Simulation summary

| compound | space group | system | functional | result | expt. |
|---|---|---|---|---|---|
| C | Fd-3m | -3% biaxial strain in the (001) plane | GFN1-xTB (tight binding) | volume per atom 5 A^3/atom | unstrained C (Fd-3m): volume = 5.67 Å³/atom (293 K, diffraction) |
| GeSb2Se2Te2 | Imm2 | - | DFT (LDA) | volume per atom 28 A^3/atom | - |
| AuCu2I3 | P3m1 | +2.4% uniaxial strain along [11-20] | DFT-PBEsol | reciprocal of the direction-averaged inverse hole effective mass 0.303 m_0; energy relative to the unstrained structure 1.500 meV/atom; longitudinal stress in uniaxial tension (+) or compression (−) 0.728 GPa | - |
| TiVO4 | I-4m2 | at 12 GPa | DFT-PBEsol | volume per atom 10 A^3/atom | - |